Calculated properties

At the revTPSS level, TiVO4 (I-4m2) (remark: doubtful: it includes the strain energy of another functional's geometry) shows an E − E(P21/c) of 21.14 meV atom⁻¹. According to DFT (LDA), CoSi (Pm-3m, cubic) (on the lattice of RuSi) has a D(E) averaged from about 0.2 eV below to about 0.2 eV above EF of 0.949 states/eV per atom, an average band velocity magnitude at EF of 2.533 10⁵ m/s, a spin polarization ratio near the Fermi energy of -50.04 % and a maximum site-projected spin moment of 0.575 μ_B. According to PBE+U, Ag3Fe2TaO6 (C2/m) has an a-axis length of 5.496 Å, a lattice parameter b of 9.387 Å, a c-axis length of 6.448 Å and an interaxial angle β in the conventional cell of 111.6 deg. At the PET-OMat-S (machine-learned potential) level, VRuSi (F-43m, cubic) shows a lowest zone-center optical phonon frequency (negative if imaginary) of 177.2 1/cm. According to DFT-r2SCAN, Hf₂SnTiO₈ (I-42m, tetragonal) has a harmonic mean of the directional hole effective masses of 1.950 m₀. According to DFT-PBEsol, La₂Tl (P6₃/mmc, hexagonal) has a D(E) averaged from about 0.2 eV below to about 0.2 eV above EF of 1.541 states/eV per atom. At the DFT-r2SCAN level, Sn₇C (Amm2, orthorhombic) shows a density ρ of 5.841 g/cm^3, an avg. NN distance rNN of 2.535 Å, an a-axis length of 4.383 Å, a lattice parameter b of 8.804 Å and a c-axis length of 12.42 Å. According to DFT-PBEsol, Bi₃Sb₂Te₅ (R-3m, rhombohedral) (at 1.5 GPa) has a D(E) averaged from about 0.2 eV below to about 0.2 eV above EF of 0.534 states/eV per atom. According to SevenNet-l3i5 (machine-learned potential), K₂Pb₂CS (P3m1, trigonal) has an average volume per atom of 28.2 A^3/atom. At the DFT-PBE level, Y2Sc4AlN7 (Imm2) (+3% uniaxial strain along [100]) shows a strain energy of 10.99 meV atom⁻¹ and a uniaxial stress (tension positive) of 9.564 GPa. At the MACE-MPA-0 (machine-learned potential) level, HfNbSi₂ (Pmmn, orthorhombic) (remark: without LO-TO splitting) shows a highest optical phonon frequency at Γ of 374 1/cm. At the SevenNet-l3i5 (machine-learned potential) level, WGeSi (I4mm, tetragonal) (+1.5% biaxial strain in the (001) plane, other dimensions held) (remark: without LO-TO splitting) shows a highest optical phonon frequency at Γ of 390 1/cm. At the PBEsol+D3(BJ) level, ordered In₀.₅Al₀.₅Sb (P-4m2, tetragonal) (+4.5% shear strain between [001] and [110]) (remark: without LO-TO splitting) shows a highest optical phonon frequency at Γ of 320 1/cm. At the DFT-PBEsol level, BiScAl₂O₆ (R3, rhombohedral) shows a calculated band gap Eg of 2.90 eV. At the DFT-PBE level, Fe₃Co₂Ni₇ (Pmmm, orthorhombic) shows an a-axis length of 3.513 Å, a lattice parameter b of 3.596 Å, a c-axis length of 10.52 Å, a density ρ of 8.698 g/cm^3 and an avg. NN distance rNN of 2.477 Å. At the DFT-PBEsol level, PtPdSi2 (Pmn21) (+1.6% uniaxial strain along [100]) shows an a-axis length of 3.596 Å, a lattice parameter b of 5.525 Å, a c-axis length of 5.950 Å, a density ρ of 10.05 g/cm^3, an avg. NN distance rNN of 2.422 Å and a shortest center-to-vertex distance in the Pd coordination polyhedron of 2.413 Å. At the DFT-PBE level, PdNi₃Si₄ (Pm, monoclinic) shows a D(E) averaged from about 0.2 eV below to about 0.2 eV above EF of 0.263 states/eV per atom. According to DFT-r2SCAN, AlBNP (Pm, monoclinic) has a D(E) averaged from about 0.2 eV below to about 0.2 eV above EF of 0.086 states/eV per atom. At the PBEsol+U level, ScCu₃In₂O₆ (C2/m, monoclinic) (+1% uniaxial strain along [010]) (remark: doubtful) shows a harmonic mean of the directional hole effective masses of 2.646 m₀. At the DFT-PBE level, YGaSc2Al2N6 (C2) shows an average volume per atom of 10.9 A^3/atom. According to HSE06@PBE, K₂ReCl₃Br₃ (R3m, rhombohedral) (+1.5% shear strain between [0001] and [1-100]) has a magnetic moment per atom of 0.33 μB/atom. At the PBE+D3(BJ) level, IrPtO₄ (P-3m1, trigonal) shows an a-axis length of 3.144 Å, a c-axis length of 8.366 Å, a density ρ of 10.46 g/cm^3, an avg. NN distance rNN of 2.035 Å, a shortest center-to-vertex distance in the O coordination polyhedron of 2.026 Å and a distance from oxygen to the furthest atom in its first coordination sphere of 2.045 Å. According to MACE-MPA-0 (machine-learned potential), Ti₃VO₆ (R3, rhombohedral) has a bulk elastic modulus of 206 GPa. At the GFN1-xTB (tight binding) level, In₃Ga₂AlN₆ (P3m1, trigonal) (+1.5% uniaxial strain along [11-20]) shows a strain energy of 0.854 meV atom⁻¹ and a uniaxial stress (tension positive) of 1.496 GPa. According to PBEsol+U, Ba₂ZrTiO₆ (P4/mmm, tetragonal) has a calculated band gap Eg of 2.15 eV. When Ba2ZrTiO6 (alloy, Pm-3m) is measured, the band gap is 3.3 eV (diffuse reflectance). At the WC level, B1 LaS (at 0.5 GPa) shows a calculated band gap Eg of 0.00 eV. Experiment gives LaS (Fm-3m) at ambient pressure a band gap of 0 eV (a metal, no gap). According to PW91, VSn2 (P6422) (+3.6% uniaxial strain along [0001]) has a D(E) averaged from about 0.2 eV below to about 0.2 eV above EF of 0.657 states/eV per atom, a spin polarization ratio near the Fermi energy of 23.60 % and a maximum site-projected spin moment of 0.744 μ_B. At the DFT-r2SCAN level, GeScGaSe₄ (I-4m2, tetragonal) shows a calculated band gap Eg of 0.00 eV. According to CHGNet 0.3.0 (machine-learned potential), rutile HfO₂ (P4₂/mnm, tetragonal) (+0.8% biaxial strain in the (001) plane) has an average volume per atom of 12.8 A^3/atom. In experiments on unstrained HfO2 (P21/c), the volume is 11.53 Å³/atom (diffraction). According to DFT-PBEsol, ordered Hf₀.₂₅Ti₀.₇₅Si (Pm, monoclinic) (Pm order with 30% unlike pairs) has a D(E) averaged from about 0.4 eV below to about 0.4 eV above EF of 0.393 states/eV per atom. According to HSE06@PBE, SnGe₃Si₂N₈ (Imm2, orthorhombic) has a calculated minimum vertical band gap of 3.524 eV. At the GFN1-xTB (tight binding) level, GaAl6PAs6 (Imm2) (remark: without LO-TO splitting) shows a highest optical phonon frequency at Γ of 408 1/cm.